Computed values

barium gold phosphide (BaAu₂P₄) in I4/mmm, No. 139 by vdW-DF-cx -> volume 21.8 A^3/atom; vs experimental value: BaAu2P4 (Fddd): volume 22.54 Å³/atom (293 K, diffraction)
CoPt2Ni in P2/m, +2.4% biaxial strain in the (001) plane by r²SCAN -> volume 13.9 A^3/atom
V₂CuLiMg₂O₈ in Amm2, No. 38 by r2SCAN+D3(BJ)-ATM -> ε(0) 9.8
hafnium tin platinum selenide (HfSnPtSe₆) in Cm, No. 8 by TASK -> calculated VBM–CBM gap 1.21 eV
ZrSi₅C₆ in R3, No. 146 by MS1 -> average electron effective mass 0.49 m0
Pt-Cu compound Pt₂Cu in I4/mmm, No. 139 by EAM (force field) -> volume 13.6 A^3/atom
Ta-Ru-Co compound TaRu₂Co in P4/mmm, No. 123 by HSE06 -> calculated VBM–CBM gap 0.00 eV
WPtAg in P4/nmm, -1.2% biaxial strain in the (001) plane by HSEsol -> volume 15.4 A^3/atom
Nb2WTiSi4 in Pmm2 by rVV10 (remark: doubtful: it includes the strain energy of another functional's geometry) -> formation energy from the elements -0.19 eV/atom
Ag-Au-Al compound AgAu₃Al in Cm, No. 8 by GGA-PBEsol -> average bond length from Au to its 12 closest atoms 2.870 Å, average bond length from Ag to its 12 closest atoms 2.874 Å
Li2TlPO4 in I-42m by LDA+SOC -> wavenumber of the lowest-lying optical phonon at the Brillouin zone centre (negative if imaginary) 64.33 cm⁻¹
Sc₂GeO₅ in Cmc2₁, No. 36 by GGA-PBEsol -> volume 11.9 A^3/atom; vs experimental value: Sc2GeO5 (C2/c): volume 12.69 Å³/atom (diffraction)
Zn₄MgSSe₄ in R3m, No. 160 by AM05 -> calculated VBM–CBM gap 1.40 eV
CaMg₂BN₃ in P6₃/mmc, No. 194, -0.5% biaxial strain in the (0001) plane by r²SCAN -> strain perpendicular to the (0001) plane 0.142 %
Ag₂BaGeS₂Te₂ in C2, No. 5 by GGA-PBEsol -> average electron effective mass 0.66 m0
niobium phosphide (NbP₄) in C2/c, No. 15 by HSE06 -> calculated VBM–CBM gap 0.00 eV
Zn₂Si₂PSb₃ in C2, No. 5 by HSE06 -> avg. NN distance at the Zn site (4 neighbors) 2.583 Å
Mn-Ru-Al compound MnRu₂Al in R3̄m, No. 166 by HSE06 -> net magnetization 0.00 Bohr magnetons per atom
LaCo2B2 in I4/mmm by r²SCAN -> electron-phonon resistivity at 300 K 23.4 μΩ-cm; vs experimental value: resistivity 70 μΩ cm (polycrystal, 300 K, DC four-probe)
Ba3P2O2Se6 in P-3m1, +1.5% biaxial strain in the (0001) plane by optB86b-vdW -> calculated lowest direct bandgap 1.080 eV
Ge4SSe3 in R-3m by MS-B86bl (remark: doubtful: it includes the strain energy of another functional's geometry) -> formation energy from the elements -0.11 eV/atom
NbWMoSi6 in Fmm2 by r²SCAN -> mass per unit volume 7.247 g cm⁻³, mean NN distance 2.617 Å, a 4.568 Å, b-axis lattice constant 7.927 Å, cell length c 13.70 Å, avg. NN distance at the Nb site (10 neighbors) 2.642 Å
InRb₂SbI₆ in R3, No. 146, at 1 GPa by r²SCAN -> a 8.698 Å, cell length c 20.13 Å, mass per unit volume 4.416 g cm⁻³, mean NN distance 3.160 Å, avg. NN distance at the Sb site (6 neighbors) 3.012 Å
Mg₅S₃Se₂ in Cm, No. 8, -2.4% biaxial strain in the (001) plane by GGA-PBEsol -> wavenumber of the lowest-lying optical phonon at the Brillouin zone centre (negative if imaginary) 55.66 cm⁻¹, average high-frequency dielectric constant 4.428, static refractive index n(0) averaged over directions 2.104